First-principles data

fcc Ir in Fm-3m by r2SCAN -> elastic stiffness coefficient c44 269.4 GPa, ν_VRH 0.243, vL (polycrystal) 5.576 km/s, transverse wave speed cT in a polycrystalline solid 3.248 km/s, elastic Debye temperature θD 442.1 K [lab value: C44 = 256 GPa (single crystal, 300 K), Poisson's ratio = 0.26, longitudinal speed of sound = 5380 m/s (fcc, 293 K), transverse speed of sound = 3050 m/s, or 3.05 km/s (fcc), Debye temperature = 420 K (low-temperature value)]
AlPN2 in C2/m by PBEsol (remark: doubtful: it includes the strain energy of another functional's geometry) -> heat of formation -0.61 eV/atom
NaTi4BiO8 in R3m by SevenNet-0 (machine-learned potential) -> volume per atom 12.4 Å3/atom
ZrTiNbN3 in I4mm, +1% biaxial strain in the (001) plane by PBE -> volume per atom 11.1 Å3/atom
Zn4As2S in P4/mmm by MACE-MPA-0 (machine-learned potential) -> heat of formation 0.00 eV/atom
GeSi3C6 in R3m, external pressure of 2 GPa by rev-vdW-DF2 -> lattice parameter a 2.804 Å, c-axis lattice parameter 44.07 Å, density 3.799 g/cm^3, average nearest-neighbor distance ⟨dNN⟩ 1.740 Å, min. Si–1NN distance 1.814 Å, largest Si–ligand distance in the first coordination shell 2.378 Å
MgZnAsCl in P3m1, external pressure of 4.5 GPa by LDA -> volume per atom 20.7 Å3/atom
Li4V5O12 in P-3 by r2SCAN -> magnetization M 0.24 Bohr magnetons per atom